{"formula": "WS2 (tungsten(IV) sulfide)", "sg": "P63/mmc, #194", "experimental value": "volume 17.68 Å³/atom (diffraction)", "xc": "PBE+D3(BJ)", "V/N [Å³/atom]": 17.4}
{"formula": "ScLuSi2O7", "sg": "C2/c, #15", "case": "ordering with C2 symmetry, 33% of pairs unlike", "xc": "SevenNet-0 (machine-learned potential)", "formation enthalpy [eV atom⁻¹]": -3.26}
{"formula": "GeAsSe", "case": "2D form, in-plane uniaxial ε = -1%, ⊥ shortest lattice translation", "xc": "HSE06@PBE", "conduction band minimum below the vacuum level [eV]": 3.61}
{"formula": "W-Mo-Ru-Ir compound WMoRu5Ir", "sg": "Amm2, #38", "xc": "PET-OMat-S (machine-learned potential)", "remark": "without LO-TO splitting", "highest-frequency Γ mode without LO–TO splitting [cm^-1]": 229}
{"formula": "Mn-Rh-Cd compound MnRhCd2", "sg": "Fm-3m, #225", "case": "under an applied pressure of 1.5 GPa", "xc": "LDA (VWN)", "magnetization M [Bohr magnetons per atom]": 0.91}
{"formula": "HfSSe", "case": "2D form, uniaxial Δa/a0 = +0.8%, with a the shortest lattice vector", "xc": "DFT-PBEsol", "min. optical phonon freq. at Γ (imag. as negative) [cm^-1]": 106.8}
{"formula": "Pt-Ni-Ga compound PtNiGa2", "sg": "P4/mmm, #123", "xc": "DFT-PBEsol", "formation enthalpy [eV atom⁻¹]": -0.46}
{"formula": "ZnSnTeSe", "sg": "R3m, #160", "xc": "SevenNet-0 (machine-learned potential)", "V/N [Å³/atom]": 28.5}